Simulation summary

Q: What does HSE12s give for BiI3Mn3 [Pm] (fixed Zn3BiI3 cell)?
A: The maximum site-projected spin moment is 4.752 Bohr magnetons.

Task: estimate the hybrid DFT (HSE06) result for RhTi3 [Fm-3m] (remark: not the ground state).
Answer: maximum site-projected spin moment 1.586 Bohr magnetons, Poisson's ratio from the Hill-averaged bulk and shear moduli 0.289, isotropic aggregate VP 6.296 km s⁻¹, polycrystalline transverse sound velocity 3.432 km s⁻¹ and elastic Debye temperature θD 455.2 K

Task: estimate the DFT-PBEsol result for AlF5Mn [Immm] ((100) biaxial strain, ε = +2.4%).
Answer: maximum site-projected spin moment 4.336 Bohr magnetons, E(ε) − E(0) 9.558 meV atom⁻¹ and average in-plane normal stress (+ tensile, − compressive) 4.992 GPa
Measurements on unstrained AlF5Mn (phase not stated) find an ordered moment of 4.05 μB (for Mn, 1.2 K).

Q: What does DFT (r2SCAN) give for AlCrNiTi [F-43m] (uniaxial strain ε = +2.4% along [001])?
A: The maximum site-projected spin moment is 3.592 Bohr magnetons, the E(ε) − E(0) is 2.127 meV atom⁻¹ and the uniaxial stress (+ tensile, − compressive) is 2.012 GPa.

Task: estimate the r²SCAN+D4 result for C2CuN2Se2 [P-1].
Answer: maximum site-projected spin moment 0.495 Bohr magnetons

Task: estimate the hybrid DFT (HSE06) result for Ba2O6RuZn [Fm-3m] ([111] axis strained by +2%, remaining dimensions unchanged) (remark: not the ground state; doubtful: the cells may be in different spin or electronic states, so their differences needn't come from the stated change).
Answer: maximum site-projected spin moment 1.277 Bohr magnetons and uniaxial stress (+ tensile, − compressive) 4.296 GPa

Q: What does PBEsol+SOC give for NaTbO2 [I41/amd] (+1% biaxial strain in the (001) plane, other dimensions held)?
A: The maximum site-projected spin moment is 5.738 Bohr magnetons and the maximum on-site orbital magnetic moment (absolute value) is 1.324 Bohr magnetons.

Task: estimate the PBEsol+SOC result for MnCr2S4 [P-1].
Answer: maximum site-projected spin moment 3.738 Bohr magnetons and maximum on-site orbital magnetic moment (absolute value) 0.021 Bohr magnetons
In the lab, MnCr2S4 (Fd-3m) shows an ordered moment of 4.7 μB (powder, for Mn, 4.2 K, neutron diffraction).

Task: estimate the DFT (LDA) result for AlCoIrTa [R3m] ((110) biaxial strain, ε = -1%).
Answer: maximum site-projected spin moment 1.109 Bohr magnetons

Q: What does HSE06+D3(BJ) give for VS2 [P63/mmc] (on the lattice of NbS2)?
A: The maximum site-projected spin moment is 1.170 Bohr magnetons.

Q: What does DFT (LDA) give for FeRbSe2 [C2/c]?
A: The maximum site-projected spin moment is 2.887 Bohr magnetons.
Measurements on it find an ordered moment of 2.66 μB (for Fe, moment perpendicular to chain).

Q: What does LDA+SOC give for F4MoN2 [P-1] (uniaxial strain ε = -0.8% along [100])?
A: The maximum site-projected spin moment is 1.679 Bohr magnetons and the maximum on-site orbital magnetic moment (absolute value) is 0.183 Bohr magnetons.

Q: What does LDA+U give for AgCuF6 [P312] ([11-20], [1-100] shear strain component = +3.6%) (remark: doubtful: a missing or small moment may come from starting with too little spin, or none)?
A: The maximum site-projected spin moment is 0.000 Bohr magnetons, the E(ε) − E(0) is 0.962 meV atom⁻¹ and the τ_shear is 0.747 GPa.

Q: What does HSE12 give for vanadium(III) oxychloride [Pmmn]?
A: The maximum site-projected spin moment is 1.656 Bohr magnetons.
Measurements on it find an ordered moment of 1.3 μB (for V, 2 K, neutron powder diffraction).

Q: What does DFT (r2SCAN) give for Ba2CoZnO2Se2 [P3m1] (on the lattice of Sr2CoZnO2Se2)?
A: The maximum site-projected spin moment is 2.299 Bohr magnetons.

Task: estimate the HSE12s result for nickel phosphorus triselenide [C2/m] (remark: not the ground state).
Answer: maximum site-projected spin moment 1.628 Bohr magnetons

Task: estimate the r²SCAN+rVV10 result for F6NO2Ru [Cmmm] (at p = 6 GPa).
Answer: maximum site-projected spin moment 1.796 Bohr magnetons

Q: What does hybrid DFT (HSE06) give for BaCrSO [P21/m]?
A: The maximum site-projected spin moment is 3.043 Bohr magnetons.

Q: What does r²SCAN+rVV10 give for K4CuP2S8 [P-1]?
A: The maximum site-projected spin moment is 0.393 Bohr magnetons.

Q: What does HSE06+D3(BJ) give for MgV2F6 [C2/m] (remark: not the ground state)?
A: The maximum site-projected spin moment is 2.437 Bohr magnetons.

Q: What does r²SCAN+rVV10 give for Ge2MnSe4 [R-3m] (at 1 GPa)?
A: The maximum site-projected spin moment is 3.924 Bohr magnetons.

Task: estimate the DFT-PBEsol result for MoO6RbS [P312] (remark: doubtful: differences from other cells or methods may come from unequal k-meshes, smearings or other settings).
Answer: maximum site-projected spin moment 0.113 Bohr magnetons

Q: What does hybrid DFT (HSE06) give for Zn2MnI6 [P-31m]?
A: The maximum site-projected spin moment is 4.527 Bohr magnetons.

Q: What does DFT (r2SCAN) give for HgMn4SeTe4 [I-4] (remark: not the ground state)?
A: The maximum site-projected spin moment is 4.533 Bohr magnetons.

Q: What does DFT (r2SCAN) give for Ni3O6Pt [R3] ((0001) biaxial strain, ε = +2%)?
A: The maximum site-projected spin moment is 1.611 Bohr magnetons, the E(ε) − E(0) is 8.425 meV atom⁻¹ and the average in-plane normal stress (+ tensile, − compressive) is 6.897 GPa.

Task: estimate the sX-LDA result for Cl6MoNa [R-3] (uniaxial strain ε = +2% along [0001]).
Answer: maximum site-projected spin moment 1.017 Bohr magnetons

Task: estimate the WC result for Er3InO [Pm-3m] (fixed Sc3InO cell).
Answer: maximum site-projected spin moment 2.452 Bohr magnetons

Task: estimate the optB88-vdW+SOC result for FeInLa2O6 [R-3] (remark: not the ground state).
Answer: maximum site-projected spin moment 3.945 Bohr magnetons and maximum on-site orbital magnetic moment (absolute value) 0.022 Bohr magnetons

Q: What does AM05 give for Cl6Cs2KMo [Fm-3m]?
A: The maximum site-projected spin moment is 2.389 Bohr magnetons.

Task: estimate the mBEEF result for Cl3FRb2V [Immm] ([001] axis strained by +2.4%, remaining dimensions unchanged) (remark: not the ground state).
Answer: maximum site-projected spin moment 2.702 Bohr magnetons

Q: What does DFT (LDA) give for RbNiAsF6 [P3]?
A: The maximum site-projected spin moment is 1.645 Bohr magnetons.

Q: What does rVV10 give for copper metasilicate [Pmma] (uniaxial strain ε = +1.5% along [010]) (remark: not the ground state)?
A: The maximum site-projected spin moment is 0.665 Bohr magnetons, the E(ε) − E(0) is 2.605 meV atom⁻¹ and the uniaxial stress (+ tensile, − compressive) is 4.713 GPa.